Compound	Space group	Case	experiment	Functional	Remark	Result
argyrodite (Ag8GeS6)	-	-	formation enthalpy -287.9 kJ/mol (powder, 298 K, EMF with Ag4RbI5 solid electrolyte)	revPBE	it relaxed far from the starting structure	formation energy -0.12 eV per atom
cubic zirconia	-	-	ZrO2 (monoclinic, P21/c): highest zone-centre phonon 753 cm⁻¹ (powder, Raman spectroscopy)	vdW-DF3-opt2	without LO-TO splitting	highest zone-center phonon 565 cm⁻¹
hexagonal ReB4 (rhenium tetraboride)	No. 194	-	-	RPBE	-	formation energy -0.18 eV per atom
A15 Ti3Ir	-	-	volume 15.64 Å³/atom (diffraction)	HSE06+D3	-	volume 14.8 Å³ per atom
monoclinic KCu3S2	No. 12	-	volume 18.23 Å³/atom (diffraction)	r²SCAN	-	volume 17.8 Å³ per atom
rhombohedral boron carbide	-	on the r2SCAN structure	band gap 2.09 eV (boron carbide, exact stoichiometry not stated; later revised value)	mBJ	-	calculated least direct gap 2.16 eV
In2BP3O12	P63/m	on the r2SCAN structure	-	an optimally tuned hybrid with spin-orbit coupling	-	calculated least direct gap 7.97 eV
hexagonal CaTa4O11	No. 182	on the r2SCAN structure	band gap 4.5 eV (optical transmission)	G₀W₀@r2SCAN	-	calculated band gap 5.47 eV
stolzite (lead tungstate)	-	-	-	LDA	-	elastic constant C33 104 GPa; elastic constant C44 24.1 GPa; elastic constant C66 45.8 GPa
monoclinic gallium oxide	-	-	formation enthalpy -1083.5 kJ/mol (298 K)	MACE-MPA-0 (a learned potential that was trained on PBE), at its own relaxed structure and not DFT's	-	formation energy -1.80 eV per atom
C1b MnNiSb	-	-	Debye temperature 312 K (bulk, from wave vector dependent scattering, inelastic neutron scattering)	optB86b-vdW	-	longitudinal speed of sound 4.91 km/s; transverse speed of sound 2.57 km/s; Debye temperature 333 K
orthorhombic lithium copper vanadate	-	-	-	BLYP	it relaxed far from the starting structure	electronic permittivity 5.52